DFT results

Crystal & Space group & Method & r2SCAN high-frequency relative permittivity & expt. \\
\hline
wurtzite zinc(II) selenide & P6_3mc & r²SCAN & 6.29 & ZnSe (F-43m): electronic permittivity = 5.9 \\